Calculated properties

DFT (r2SCAN) gives AlFe₁₀B₃ (space group Fm3̄m, No. 225) an atomic volume of 10.8 Å³ per atom.
DFT (r2SCAN) gives RhAgS₂ (space group R3m, No. 160) an atomic volume of 18.2 Å³ per atom.
Experiment gives Mg2BaSb2 (P-3m1) a volume of 31.92 Å³/atom (diffraction). r2SCAN+rVV10 gives Mg₂BaSb₂ (space group P3̄m1, No. 164) an atomic volume of 32.1 Å³ per atom.
DFT (r2SCAN) predicts that AlZn₂AgO₄ (space group I4̄2m, No. 121) has an atomic volume of 12.1 Å³ per atom.
DFT (r2SCAN) predicts that WNbB₂ (space group Amm2, No. 38) has an atomic volume of 10.8 Å³ per atom.
r2SCAN+rVV10 predicts that Al₂SiS (space group I4̄2d, No. 122) has an atomic volume of 21.5 Å³ per atom.
Experiment gives PbO (P4/nmm) a volume of 19.64 Å³/atom (2 K, diffraction). r2SCANh predicts that lead monoxide (PbO) (space group P4/nmm, No. 129) has an atomic volume of 21.2 Å³ per atom.
DFT (r2SCAN) gives CaSiAs₂ (space group I4̄2d, No. 122) an atomic volume of 24.1 Å³ per atom.
DFT (r2SCAN) predicts that MAX-phase V₂GeC has an atomic volume of 11.7 Å³ per atom.
DFT (r2SCAN) predicts that Cd₄PtPd₁₅ (space group P4/mmm, No. 123) has an atomic volume of 15.7 Å³ per atom.
r2SCAN+rVV10 gives PbLa₂Te (space group R3̄m, No. 166) an atomic volume of 35.3 Å³ per atom.
In experiments on K2CuC2O6 (Fdd2), the volume is 14.11 Å³/atom (diffraction). r2SCAN+rVV10 gives K₂CuC₂O₆ (space group Fdd2, No. 43) an atomic volume of 13.6 Å³ per atom.